Computed values

Formula & observed & Method & Atomic volume [Å3/atom] \\
\hline
θ-copper dialuminide & volume = 14.96 Å³/atom (diffraction) & DFT (r2SCAN) & 14.4 \\